Computed values

Compound & Symmetry & Theory & Isotropic shear modulus [GPa] & Isotropic Young's modulus [GPa] & Isotropic Poisson's ratio & Elastic constant C11 [GPa] & Elastic constant C12 [GPa] & Elastic constant C13 [GPa] & experiment \\
\hline
Ti2GeC MAX phase & P6_3/mmc, no. 194 & r2SCANh & 118 & 287 & 0.222 & 314 & 88.6 & 108 & - \\
La3S4 & I-43d & HSE06+D3 & 37.3 & 98.7 & 0.323 & 141 & 68.8 & 68.8 & - \\
pyrite-type MnS2 & - & SCAN & 40.6 & 102 & 0.263 & 131 & 42.4 & 42.4 & - \\
LiCrGe2O6 & P21/c & HSE06+D3 & 66.2 & 167 & 0.260 & 215 & 89.6 & 73.8 & - \\
B2 YMg & Pm-3m, no. 221 & HSEsol & 26.5 & 66.6 & 0.257 & 61.1 & 37.9 & 37.9 & shear modulus 26.8 GPa (Voigt average from measured stiffnesses), C11 53.3 GPa, C12 36.4 GPa \\
NbIr & P4/mmm, no. 123 & r2SCANh & 111 & 294 & 0.329 & 472 & 168 & 199 & Young's modulus 268 GPa (L1_0) \\
CeRhAs & Pnma & optB86b-vdW & 34.3 & 93.0 & 0.354 & 92.3 & 70.0 & 86.3 & - \\
TbVO4 & I41/amd & AM05 & 50.8 & 135 & 0.332 & 241 & 46.0 & 84.6 & C11 240 GPa, C12 55 GPa \\